PBEsol predicts that orthorhombic W2CoAg (Pmm2) (at 4 GPa) has an average DOS within approximately ±0.2 eV of the Fermi level of 0.798 states/eV per atom and an average electron speed at the Fermi level of 3.291 10⁵ m/s.
LDA predicts that TaS2 (R-3m) (at 1 GPa) has an average DOS within approximately ±0.2 eV of the Fermi level of 0.528 states/eV per atom.
LDA predicts that hexagonal V2CSb (P63/mmc) ((0001) biaxial strain, ε∥ = +4.5%, ε⊥ = 0) has an average DOS within approximately ±0.2 eV of the Fermi level of 1.017 states/eV per atom.
vdW-DF-cx gives tetragonal CsLaPb2O6 (P4/mmm) an average DOS within approximately ±0.2 eV of the Fermi level of 0.263 states/eV per atom.
PBEsol+SOC gives TiOsFeAl (F-43m) an average DOS within approximately ±0.2 eV of the Fermi level of 0.853 states/eV per atom, a largest single-site spin moment (m_max) of 0.780 μB and a maximum on-site orbital magnetic moment (absolute value) of 0.073 μB.
r2SCAN gives trigonal TiV3Pb2Ge2 (P3m1) an average DOS within approximately ±0.2 eV of the Fermi level of 0.753 states/eV per atom, a spin polarization near EF of 40.71 % and a largest single-site spin moment (m_max) of 1.786 μB.
HSE06 gives rhombohedral GdCuAl4Ge2 (R-3m) (at the lattice parameters of GdAuAl4Ge2) an average DOS within approximately ±0.2 eV of the Fermi level of 0.149 states/eV per atom, a spin polarization near EF of 6.46 % and a largest single-site spin moment (m_max) of 7.120 μB.
r2SCAN predicts that Al5N3PSb (R3m) has an average DOS within approximately ±0.2 eV of the Fermi level of 0.152 states/eV per atom.
PBEsol gives rhombohedral HfZrTaS6 (R3) an average DOS within approximately ±0.2 eV of the Fermi level of 0.399 states/eV per atom.
PBEsol predicts that monoclinic ordered Ge0.8Si0.2C (Cm) has an average DOS within approximately ±0.2 eV of the Fermi level of 0.123 states/eV per atom.
r2SCAN gives cubic Ni7Hg (Fm-3m) an average DOS within approximately ±0.2 eV of the Fermi level of 1.132 states/eV per atom, a spin polarization near EF of -73.54 % and a largest single-site spin moment (m_max) of 0.797 μB.
rev-vdW-DF2 gives hexagonal MoReS4 (P-6m2) an average DOS within approximately ±0.2 eV of the Fermi level of 0.591 states/eV per atom, a spin polarization near EF of 8.79 % and a largest single-site spin moment (m_max) of 0.236 μB.
PBEsol predicts that RuCo7 (P-6m2) has an average DOS within approximately ±0.2 eV of the Fermi level of 1.227 states/eV per atom, a spin polarization near EF of -3.68 % and a largest single-site spin moment (m_max) of 1.742 μB.
PBEsol predicts that orthorhombic IrCuAl2 (Cmme) (-2.4% axial strain along [010] at fixed cross-section) has an average DOS within approximately ±0.2 eV of the Fermi level of 0.086 states/eV per atom, an energy relative to the unstrained structure of 8.771 meV/atom and a tension-positive uniaxial stress of -9.055 GPa.
AM05 predicts that tetragonal V2N (P42/mnm) has an average DOS within approximately ±0.2 eV of the Fermi level of 0.855 states/eV per atom.
r2SCAN predicts that InCrFBrCl (Pmm2) (no spin) has an average DOS within approximately ±0.2 eV of the Fermi level of 1.153 states/eV per atom and a ΔE vs. ferromagnetic start of 3006 meV per Cr atom.
r2SCAN gives monoclinic AlTaNb2W4 (C2/m) an average DOS within approximately ±0.2 eV of the Fermi level of 0.486 states/eV per atom.
LDA gives tetragonal BaMg2LaMn (P4/mmm) an average DOS within approximately ±0.2 eV of the Fermi level of 1.145 states/eV per atom, a spin polarization near EF of -26.02 % and a largest single-site spin moment (m_max) of 1.137 μB.
WC predicts that cubic Ba4AsTe3 (Pm-3m) has an average DOS within approximately ±0.2 eV of the Fermi level of 0.592 states/eV per atom, a shear modulus (VRH average) of 16.05 GPa, a VRH Young's modulus of 41.41 GPa, an elastic stiffness coefficient c11 of 78.37 GPa, an elastic stiffness coefficient c12 of 10.23 GPa and an elastic stiffness coefficient c44 of 9.17 GPa.
TM gives tetragonal Os4Au5 (I4/mmm) an average DOS within approximately ±0.2 eV of the Fermi level of 0.824 states/eV per atom.
PBEsol predicts that monoclinic AlRu7 (P2/m) (at the lattice parameters of AlCu7) has an average DOS within approximately ±0.2 eV of the Fermi level of 0.856 states/eV per atom.
HSE06 gives MgScAl6 (P4/mmm) (+1% biaxial strain in the (001) plane) an average DOS within approximately ±0.2 eV of the Fermi level of 0.315 states/eV per atom.
PBEsol predicts that Pt7Pd (Fm-3m) has an average DOS within approximately ±0.2 eV of the Fermi level of 1.822 states/eV per atom.
r2SCAN predicts that trigonal CoNi4Al5 (P3m1) (biaxially strained by -1.2% in the (0001) plane) has an average DOS within approximately ±0.2 eV of the Fermi level of 0.567 states/eV per atom, a spin polarization near EF of -24.41 % and a largest single-site spin moment (m_max) of 1.492 μB.
r²SCAN+SOC predicts that Cr3Pd (Pm-3n) (remark: doubtful) has an average DOS within approximately ±0.2 eV of the Fermi level of 1.405 states/eV per atom.
GFN1-xTB (tight binding) gives monoclinic Mo2S3 (P21/m) (ε_[010] = +1%, uniaxial) (remark: doubtful: it relaxed to a cell whose proportions differ from the given one's by over 8%) an average DOS within approximately ±0.2 eV of the Fermi level of 0.266 states/eV per atom, an energy relative to the unstrained structure of 0.452 meV/atom and a tension-positive uniaxial stress of 1.043 GPa.
mBEEF gives Ti5Ga2N3 (R-3m) (at 2 GPa) an average DOS within approximately ±0.2 eV of the Fermi level of 0.498 states/eV per atom.
MS0 predicts that CoPt (P-3m1) (-0.5% biaxial strain in the (0001) plane) has an average DOS within approximately ±0.2 eV of the Fermi level of 0.626 states/eV per atom, an average electron speed at the Fermi level of 5.223 10⁵ m/s, a spin polarization near EF of -44.85 % and a largest single-site spin moment (m_max) of 2.053 μB. Experiment gives CoPt (P4/mmm) an ordered moment of 1.7 μB (for Co, on a powder).
PBEsol gives HfZrIr2Co2Cd2 (P-4m2) an average DOS within approximately ±0.2 eV of the Fermi level of 0.381 states/eV per atom, a shear modulus (VRH average) of 61.87 GPa, a VRH Young's modulus of 167.6 GPa, an elastic stiffness coefficient c11 of 298.6 GPa, an elastic stiffness coefficient c12 of 103.0 GPa and an elastic stiffness coefficient c13 of 171.5 GPa.
mBEEF predicts that hexagonal Zn3PdGa3Sn2 (P-62m) (remark: doubtful) has an average DOS within approximately ±0.2 eV of the Fermi level of 0.366 states/eV per atom.
r²SCAN+D3(BJ) gives monoclinic NbW2S3Te3 (Cm) ((100) biaxial strain, ε∥ = +2.4%, ε⊥ = 0) an average DOS within approximately ±0.2 eV of the Fermi level of 0.333 states/eV per atom, an energy relative to the unstrained structure of 11.05 meV/atom and a mean in-plane stress σ∥ (positive = tensile) of 3.156 GPa.
PBEsol predicts that Co3Ga (Pm-3m) (-2% biaxial strain in the (001) plane) has an average DOS within approximately ±0.2 eV of the Fermi level of 1.572 states/eV per atom, an average electron speed at the Fermi level of 1.544 10⁵ m/s, a spin polarization near EF of -81.44 %, a largest single-site spin moment (m_max) of 1.392 μB, a MAE per atom (> 0 for easy axis) of -0.002 meV/atom and a magnetocrystalline anisotropy constant K (K > 0 for an easy axis) of -0.026 MJ/m³.